CaCo6As4 (space group P-6m2, #187), Rh-on-Co substitution (11-fold site), 1 in 18; r2SCAN+rVV10; density of states within about 0.4 eV of the Fermi level: 0.650 states/eV per atom
CrTiHfN3 (space group P3m1, #156); GGA-PBEsol (remark: not the ground state); density of states within about 0.4 eV of the Fermi level: 0.387 states/eV per atom; spin polarisation near the Fermi level: -3.84 %; largest spin moment on one atom: 1.792 μB
1T-tantalum disulfide; r2SCAN+SOC (remark: doubtful: the cell's symmetry or starting geometry may have kept it from a lower structure); density of states within about 0.4 eV of the Fermi level: 0.463 states/eV per atom
TaMo2CN2 (space group P-6m2), neutral Ta vacancy, 24-atom cell; rev-vdW-DF2; density of states within about 0.4 eV of the Fermi level: 0.315 states/eV per atom
LaMnGe (space group P4/nmm); BEEF-vdW; density of states within about 0.4 eV of the Fermi level: 0.897 states/eV per atom; spin polarisation near the Fermi level: -44.67 %; largest spin moment on one atom: 2.046 μB; vs expt.: ordered moment = 2.41 μB (for Mn, 280 K, neutron powder diffraction)
V6RhGa (space group Pm-3, #200), Au-on-Rh substitution, 1 in 4; GGA-PBEsol; density of states within about 0.4 eV of the Fermi level: 1.175 states/eV per atom
Sr3In2Sn2 (space group Immm, #71), Ge-on-Sn substitution, 1 in 10; HISS; density of states within about 0.4 eV of the Fermi level: 0.257 states/eV per atom
Zr6FeBi2 (space group P31m), neutral Zr-on-Bi antisite, 27-atom cell; LDA; density of states within about 0.4 eV of the Fermi level: 1.079 states/eV per atom